Calculated properties

formula, symmetry, system, theory, remark, result, experiment
monoclinic InAlScYN4, "Cm, No. 8", -2.4% uniaxial strain along [001], r2SCAN, -, orientationally averaged effective hole mass (harmonic average) 0.674 m₀; strain energy 3.067 meV per atom; stress along the uniaxial loading direction (positive for tension) -3.142 GPa, -
Sn2ZnTe3, P-3m1, -, vdW-DF-cx, -, computed VBM–CBM gap 0.00 eV, -
monoclinic WNb3O8, "C2/m, No. 12", -1.5% uniaxial strain along [010], PBE, "doubtful: the average over energy may be far from the value at the Fermi level itself, and can even change the other way", density of states within about 0.4 eV of the Fermi energy 0.440 states/eV per atom, -
trigonal HgMnPI, "P3m1, No. 156", -, PET-OMat-S (machine-learned potential), -, formation energy per atom -0.07 eV/atom, -
CdF2, -, freestanding sheet, HSEsol, -, valence band maximum below the vacuum level 10.40 eV, -
Ga2AlP3, I-4m2, -0.75% biaxial strain in the (001) plane, PBE, -, atomic volume 21.0 Å³/atom, -
hexagonal Ru3LaSi2, "P6/mmm, No. 191", -, PBEsol, -, atomic volume 16.3 Å³/atom, Ru3LaSi2 (P63/m): volume = 16.55 Å³/atom (diffraction)
orthorhombic MnGaAgO4, "Cmcm, No. 63", -, PBE+U, -, highest spin moment of any atom 3.860 μ_B, -
B1 InN, -, -, PET-OMat-S (machine-learned potential), -, incompressibility 150 GPa, bulk modulus = 170 GPa
HfGeO4, P-421m, -, PBE0@PBE, -, computed VBM–CBM gap 5.12 eV, -
trigonal PbGe2SnTe5, "P3m1, No. 156", at 1 GPa, LDA, doubtful, density of states within about 0.2 eV of the Fermi energy 0.506 states/eV per atom, -
SrLaCuO4, I4mm, +3% biaxial strain in the (001) plane, r2SCAN, -, density of states within about 0.2 eV of the Fermi energy 0.220 states/eV per atom; strain energy 13.92 meV per atom; mean in-plane stress σ_∥ (positive = tensile) 5.732 GPa, -
rhombohedral ordered GaP0.875As0.125, "R3, No. 146", +1% biaxial strain in the (0001) plane, GFN1-xTB (tight binding), -, atomic volume 21.3 Å³/atom, -
tetragonal WBa2TeO8, "I-4, No. 82", -, PBE, -, average electron effective mass 0.96 m₀, -
Mg2GeSiN4, Pc, at 2.5 GPa, PBE, -, computed direct band gap 3.797 eV, -
HfNF, F-43m, -, PBEsol, doubtful, orientationally averaged effective hole mass (harmonic average) 1.311 m₀, -
dolomite-type SrB2SnO6, "R-3, No. 148", -, PBE, without LO-TO splitting, highest Γ-point phonon frequency 1194 cm⁻¹, -
tetragonal RuTiSr2O6, "I4/m, No. 87", -1.6% biaxial strain in the (001) plane, MACE-MPA-0 (machine-learned potential), -, strain energy 4.772 meV per atom; mean in-plane stress σ_∥ (positive = tensile) -3.895 GPa, -
monoclinic SnSiS2Se2, "P2/m, No. 10", -, rev-vdW-DF2, -, formation energy per atom -0.38 eV/atom, -
ZrGeSi2O8, C2/m, +0.8% biaxial strain in the (001) plane, HSE06@PBE, -, computed VBM–CBM gap 5.10 eV, -
cubic WO3, "Pm-3m, No. 221", -, rev-vdW-DF2, -, computed VBM–CBM gap 0.55 eV, "WO3 (phase not stated): band gap = 2.8 eV (indirect, approximate)"
rhombohedral PbInCo4Fe2, "R-3m, No. 166", -, PBE, -, formation energy per atom 0.19 eV/atom, -
orthorhombic VTiSi4, "F222, No. 22", -1% biaxial strain in the (100) plane, AM05, -, density of states within about 0.2 eV of the Fermi energy 0.312 states/eV per atom, -
L12 Ru3Nb, -, -1.6% biaxial strain in the (001) plane, PBE+D3(BJ), -, atomic volume 14.2 Å³/atom, -